DFT results

[DFT (r2SCAN)] MgRh4Si6 (I-42m, No. 121): DOS at the Fermi level = 0.11 per eV per atom
[r2SCAN shifted to the HSE06 gap] UB12H12 (P31c): refractive index perpendicular to the c axis at 589 nm = 1.61, c-axis refractive index at 589 nm = 2.24
[DFT (r2SCAN)] Cu6Au5Ga (Cmmm, No. 65): NN Cu–Au separation = 2.64 Å, NN Cu–Ga separation = 2.65 Å
[r2SCAN shifted to the HSE06 gap] Ba2PbTeO6 (C2/m, No. 12): static refractive index n(0) = 2.10, ε∞ = 4.41, index of refraction at 589 nm = 2.17, double refraction at long wavelengths = 0.035, optical anisotropy Δn (589 nm) = 0.042, Abbe number Vd = 20
[DFT (r2SCAN)] YAgMo2O8 (I-4m2, No. 119): average Bader volume of Ag = 16.8 Å3, average Bader volume of Y = 12.4 Å3, average Bader volume of Mo = 10.9 Å3, average Bader volume of O = 15.7 Å3
[r2SCAN shifted to the HSE06 gap] GeTe2F12 (Pnnm, No. 58): static refractive index n(0) = 1.51, ε∞ = 2.28, index of refraction at 589 nm = 1.53, double refraction at long wavelengths = 0.068, optical anisotropy Δn (589 nm) = 0.074, Abbe number Vd = 48
[DFT (r2SCAN)] Hf2ZrPd4As4 (Pm, No. 6): average Bader volume of Hf = 13.8 Å3, average Bader volume of Zr = 14.0 Å3, average Bader volume of Pd = 18.2 Å3, average Bader volume of As = 21.0 Å3
[DFT (r2SCAN)] Y5IrSe4 (I4/mmm, No. 139): theoretical band-gap energy (incl. SOC) = 0.00 eV
[DFT (r2SCAN)] Tl2MoO4 (C2, No. 5): Vzz(Mo) = 3.75 ×10²¹ V/m², asymmetry parameter of the electric field gradient at Mo = 0.50, absolute value of the nuclear quadrupole coupling constant of molybdenum = 2.00 MHz, highest Mo NQR frequency = 0.573 MHz
[hybrid DFT (HSE06)] Tb3FeAlS7 (P63) (remark: 4f levels left out): theoretical band-gap energy = 2.49 eV
[DFT (r2SCAN)] La2AuIn (P4/mmm, No. 123): La-5d N(EF) per eV per La atom = 1.01, La-4f N(EF) per eV per La atom = 0.11, Au-5d N(EF) per eV per Au atom = 0.090, In-5s N(EF) per eV per In atom = 0.040, In-5p N(EF) per eV per In atom = 0.44
[r2SCAN+U+rVV10] Na2MnI2Cl2 (C2/m, No. 12): hole effective mass along [010] = 0.49 m₀, mh* (2° from a) = 5.8 m₀, hole effective mass at 2 degrees from the direction perpendicular to the ab plane = 26 m₀
[DFT (r2SCAN)] MgMnMo2N4 (P2/c, No. 13): theoretical hydrostatic deformation potential of the lowest direct gap (dE/d ln V) = 3.14 eV, d ln M/d ln V = 0.41, bulk modulus under hydrostatic loading = 255 GPa
[DFT (r2SCAN)] PdCu3 (I4/mmm): V/N = 12.4 Å^3/atom [lab value: PdCu3 (P4/mmm): volume = 12.50 Å³/atom (diffraction)]
[DFT (r2SCAN)] LaYRuPd (F-43m, No. 216): formation enthalpy = -0.50 eV per atom
[DFT (r2SCAN)] SnP4O11 (Cmce): Vzz(Sn) = -10.9 ×10²¹ V/m², asymmetry parameter of the electric field gradient at Sn = 0.07